[SevenNet-0+D3(BJ) (machine-learned potential)] C₈H₄Br₂O₂ [C2/c, monoclinic]: energy of formation = -0.12 eV per atom
[CHGNet 0.3.0 (machine-learned potential)] Pt₄MgGa₅ [Cm, monoclinic], -1% uniaxial strain along [001]: energy relative to the unstrained cell = 0.110 meV/atom, uniaxial stress, positive in tension = -0.204 GPa
[vdW-DF-C09] SrY₂Cl₈ [P4/mmm, tetragonal]: volume = 25.9 Å³ per atom
[HSE12] Co2Ru4Ni6Cu3 [C2/m], -2.25% uniaxial strain along [010], other dimensions held (remark: doubtful: the cell isn't fully relaxed): calculated band gap = 0.00 eV
[revTPSS] SnSc₂Se₂Te₂ [C2, monoclinic], C2 order (remark: doubtful: it includes the strain energy of another functional's geometry): energy relative to the Imm2 order = -8.009 meV/atom
[MS2] In₈Al₂P₈BiSb [Pm, monoclinic] (remark: doubtful: it includes the strain energy of another functional's geometry): energy of formation = -0.19 eV per atom
[PBEsol] BaAgCuSb₂ [P4/nmm, tetragonal]: energy of formation = -0.53 eV per atom
[PBEsol] HfPd2Cu [I4/mmm]: energy of formation = -0.67 eV per atom
[r2SCAN] Sc₃Pd₄Zn₂ [C2/m, monoclinic]: lattice constant a = 7.913 Å, lattice constant b = 4.629 Å, lattice constant c = 8.373 Å, density = 7.584 g/cm³, mean distance to the nearest neighbour = 2.631 Å, β of the conventional cell = 99.22 °
[LDA] layered perovskite Sr₂MoO₄, +3.6% shear strain between [110] and [001]: calculated band gap = 0.00 eV [observed: unstrained Sr2MoO4 (I4/mmm): band gap = 0 eV (a metal, no gap)]
[r2SCAN] MnPd2In [Fm-3m], +1% biaxial strain in the (001) plane: net moment = 1.11 μB per atom
[SevenNet-0 (machine-learned potential)] Ti4Mn3Fe [I4/mmm], -0.8% uniaxial strain along [001]: volume = 13.2 Å³ per atom
[r2SCAN] CoNi₂Ga [P4/mmm, tetragonal], -1% biaxial strain in the (001) plane: volume = 11.2 Å³ per atom
[r²SCAN50] tellurium disulfide [P6₃/mmc, hexagonal] (remark: doubtful: it includes the strain energy of another functional's geometry): energy relative to the P212121 structure = 442.6 meV/atom
[r2SCAN] Ag₃Ge [Pm3̄m, cubic]: density of states within about 0.4 eV of the Fermi level = 0.303 states/eV per atom
[r²SCAN+rVV10] TaMoTe₄ [Amm2, orthorhombic]: energy of formation = -0.33 eV per atom
[PBEsol] Ba₅V₅O₁₄ [P3̄m1, trigonal], at 8 GPa: net moment = 0.21 μB per atom
[r²SCAN0] Bi₂Ge₃O₉ [P6₃/m, hexagonal], -3.6% biaxial strain in the (11-20) plane, other dimensions held: calculated smallest direct gap = 5.493 eV
[MACE-MPA-0 (machine-learned potential)] PdSnBiSb [Pm, monoclinic] (remark: doubtful: it relaxed to a cell whose proportions differ from the given one's by over 8%): shear modulus (Hill average) = 6.29 GPa, Young's modulus (Hill average) = 18.07 GPa, Poisson's ratio (Hill average) = 0.438, longitudinal speed of sound in a polycrystal = 2.823 km/s, transverse speed of sound in a polycrystal = 0.941 km/s, elastic Debye temperature = 99.88 K
[SCAN] LiMgFeO3 [Imm2], +1.5% uniaxial strain along [001]: largest spin moment on one atom = 4.052 μB
[PBEsol] Ag₂MnSiS₄ [I4̄2m, tetragonal], spins parallel: largest spin moment on one atom = 3.974 μB
[HSE06] Ca₂CdSbBi [Cmc2₁, orthorhombic]: energy of formation = -0.83 eV per atom
[vdW-DF3-opt1] W₃Se₃S₂Te [Cm, monoclinic]: mean electron mass = 0.59 electron masses
[PBEsol] KNdO₂ [R3̄m, rhombohedral]: density of states within about 0.2 eV of the Fermi level = 1.112 states/eV per atom, mean Fermi velocity = 0.876 10⁵ m/s, spin polarisation near the Fermi level = 100 %, largest spin moment on one atom = 2.840 μB
[GW (G0W0@r²SCAN)] K4CdCl6 [R-3c], +3% biaxial strain in the (0001) plane, other dimensions held: calculated band gap = 6.79 eV
[PBEsol] NdAlSi₂ [P3̄m1, trigonal], +1.6% biaxial strain in the (0001) plane: density of states within about 0.2 eV of the Fermi level = 1.626 states/eV per atom, spin polarisation near the Fermi level = 79.74 %, largest spin moment on one atom = 3.203 μB, energy relative to the unstrained cell = 5.036 meV/atom, mean in-plane stress, positive in tension = 2.426 GPa
[LC-ωPBE] C2Cl4N3P [Cmcm], at 1 GPa: calculated band gap = 10.88 eV
[r²SCAN+D3(BJ)] C4H6N6O3 [C2/c], at 1 GPa: calculated smallest direct gap = 2.474 eV
[r2SCAN] V₃Fe₄ [I4/mmm, tetragonal], +1% biaxial strain in the (001) plane (remark: doubtful): net moment = 0.90 μB per atom
[r2SCAN] CrCoFe₆ [I4/mmm, tetragonal] (remark: doubtful; without LO-TO splitting): top optical phonon = 293 cm⁻¹
[SG4] V₄Re₃ [R3̄m, rhombohedral]: volume = 13.5 Å³ per atom
[PBEsol] Pt₅InGe [P4/mmm, tetragonal], +0.75% biaxial strain in the (001) plane: density of states within about 0.2 eV of the Fermi level = 0.513 states/eV per atom, energy relative to the unstrained cell = 1.560 meV/atom, mean in-plane stress, positive in tension = 2.027 GPa